Simulation summary

LDA predicts that a Pb dopant on an In site (Pb_In) (site 1 of 5) in In₅P₄As (space group #160) (dopant: Pb, 5%) has a theoretical HOMO-LUMO gap of 0.000 eV.

r2SCAN+D4 gives GaAlIn₂S₆ (space group #146) (remark: doubtful: it includes the strain energy of another functional's geometry) a formation energy of -0.88 eV/atom.

LDA predicts that Bi₃AlGa₂ (space group #156) (remark: doubtful) has a density of states N(E) averaged over approximately EF ± 0.4 eV of 0.084 states/eV per atom.

revTPSS gives antiperovskite AlSc₃C (space group #221) a density of states N(E) averaged over approximately EF ± 0.4 eV of 0.386 states/eV per atom.

PBE predicts that Na2PtO2 (space group Immm) (under -1.2% of biaxial strain in the (001) plane) has a theoretical max. energy gap near EF of 1.433 eV and a theoretical HOMO-LUMO gap of 1.433 eV.

PBEsol gives TiZr₂HfSO₇ (space group #5) a cell volume per atom of 14.6 Å³/atom.

PBE predicts that the (11-20) surface of Ga2CO (space group P3m1) (10.0 Å film) has a surface energy of 1.02 J/m^2.

PBEsol gives a γ′-AlNi₃(111) slab (8.1 Å thick layer) an electron work function of 4.93 eV.

PBEsol predicts that orthorhombic VCrO₄ (space group #63) has a maximum site-projected spin moment of 2.237 μ_B. Measurements on it find an ordered moment of 2.1 μB (for Cr, 4.2 K).

MACE-MPA-0 (machine-learned potential) gives InAlGa₂O₆ (space group #146) a polycrystalline shear modulus in the Voigt-Reuss-Hill approximation of 82.62 GPa, a Young's modulus (Voigt–Reuss–Hill average) of 215.9 GPa, a highest phonon frequency at q = 0 for the cell used in the calculation of 644.2 cm^-1, an energy of mixing ΔE_mix (reference states: GaAlO₃ and GaInO₃, both in space group R3c) of 19.31 meV per atom, a Poisson's ratio νH in the Hill approximation of 0.307 and a longitudinal sound velocity vl (polycrystalline) of 7.014 km/s.

PBEsol predicts that a fluorite CdF₂(111) slab (12.7 Å thick layer) has an IP of 8.23 eV. In experiments on CdF2 (Fm-3m), the ionisation energy is 11.7 eV (photoemission threshold, Ar-sputtered and annealed surface, UPS).

MACE-MPA-0 (machine-learned potential) gives Sn₈AuPd (space group #21) a cell volume per atom of 25.4 Å³/atom.

PBEsol gives the (11-20) surface of MoAs (space group P63/mmc) (6.6 Å film) an electron work function of 4.75 eV.

LDA gives Ge₃Hf₂SiN₈ (space group #5) (remark: doubtful: the cell and its end members may not have kept one structure) an energy of mixing ΔE_mix (reference states: Ge₃Si₃N₈ and Ge₃Hf₃N₈, both in space group C2) of 0.504 meV per atom.

r2SCAN gives a nanosheet of 1T-TaS₂ (thickness of 4 layers) an electron work function of 5.16 eV. Measurements on TaS2 (P-3m1) find a work function of 5.2 eV.

PBEsol gives the neutral Cd vacancy (V_Cd) in Zn₂CdMgS₄ (space group #38) (32-atom supercell) an average outward movement of the atoms coordinating the defect site of -0.161 Å and a maximum host-atom displacement of 0.167 Å.

LDA gives Hf substituting for Zr in cubic BaZrO3 (space group Pm-3m) (1 in 8) a unit-cell edge length a of 4.157 Å, a mean dopant-site bond length (CN = 6) of 2.066 Å and a change in average atomic volume of -0.297 %.

PBEsol gives a rock salt ZrN(110) slab (space group #225) (16.3 Å thick layer) (remark: doubtful: it includes the strain energy of another functional's geometry) a surface energy of 2.85 J/m^2.

PET-MAD-S 1.6 (machine-learned potential) predicts that the neutral Ti vacancy (V_Ti) (14-fold site) in GaTi₆BSb (space group #174) (27-site supercell, all Δμ = 0 relative to the elemental phases) has a formation enthalpy of 3.32 eV.

HSE06 predicts that a nanosheet of BiSbSe₂Te (space group #160) (thickness of 2 layers) (remark: doubtful) has an IP of 5.55 eV.

PBE0+D4 predicts that an In₂BAlN₄(100) slab (space group #82) (11.4 Å thick layer) has a theoretical lowest direct band-gap energy E_dir of 1.669 eV.

PBE gives a thortveitite-type In₂Si₂O₇(110) slab (10.5 Å thick layer) an E_vac − E_CBM of 5.09 eV.

r2SCAN gives neutral antisite Pb on the Hg sublattice (Pb_Hg) in HgPbSTe (space group #160) (32-atom supercell) an average outward movement of the atoms coordinating the defect site of 0.120 Å and a maximum host-atom displacement of 0.299 Å.

PBE gives a Zn₃O₂S(100) slab (space group #44) (5.2 Å thick layer) a surface energy of 0.57 J/m^2.